Task: estimate the HSE06 result for trigonal InMoNbC (No. 164) (remark: doubtful: it includes the strain energy of another functional's geometry).
Answer: E_form -0.29 eV per atom

Task: estimate the revTPSS result for rhombohedral ZnNi3O7 (No. 148) (+1% (0001) biaxial strain).
Answer: calculated energy band gap 0.98 eV

Q: What does r2SCAN+D3(BJ) give for monoclinic Br (No. 12) (at 2 gigapascals)?
A: The lattice parameter along the a axis is 6.633 Å, the cell parameter along the b axis is 3.840 Å, the lattice parameter c is 5.065 Å, the density ρ is 4.510 g/cm3, the mean nearest-neighbour (NN) spacing is 2.319 Å and the minimum distance from Br to its nearest neighbors is 2.319 Å.
Experimentally, Br2 (orthorhombic, Cmce) at ambient pressure has a density of 4.2 g/cm³ (0 K).

Task: estimate the rev-vdW-DF2 result for ZrVSe4 (P2/m).
Answer: cell volume per atom 22.3 Å3/atom

Q: What does r2SCAN give for tetragonal Co4Sc5Ge (No. 123) (remark: without LO-TO splitting)?
A: The ω_max(Γ) is 299 1/cm.

Q: What does LC-ωPBE give for tetragonal CO2 (No. 136)?
A: The calculated min. direct gap is 14.60 eV.

Q: What does optB88-vdW give for rhombohedral RhCsS2 (No. 160)?
A: The calculated min. direct gap is 1.258 eV.

Task: estimate the PBEsol result for cubic Ir2Np (No. 227).
Answer: cell volume per atom 17.2 Å3/atom
When Ir2Np (Fd-3m) is measured, the volume is 17.64 Å³/atom (diffraction).

Task: estimate the rev-vdW-DF2 result for trigonal Ti5S6Te4 (No. 156).
Answer: cell volume per atom 22.1 Å3/atom

Q: What does RPA@r2SCAN give for rhombohedral BiAgTe2 (No. 166) (initially P-3m1)?
A: The E_form is -0.16 eV per atom.

Task: estimate the PBEsol result for NbSn4 (I-42m).
Answer: cell volume per atom 24.5 Å3/atom

Task: estimate the r2SCAN result for monoclinic Ga2In2P3As (No. 6) (+1.5% (001) biaxial strain).
Answer: lattice parameter along the a axis 7.111 Å, cell parameter along the b axis 4.108 Å, lattice parameter c 7.015 Å, density ρ 4.622 g/cm3, mean nearest-neighbour (NN) spacing 2.447 Å and minimum distance from P to its nearest neighbors 2.373 Å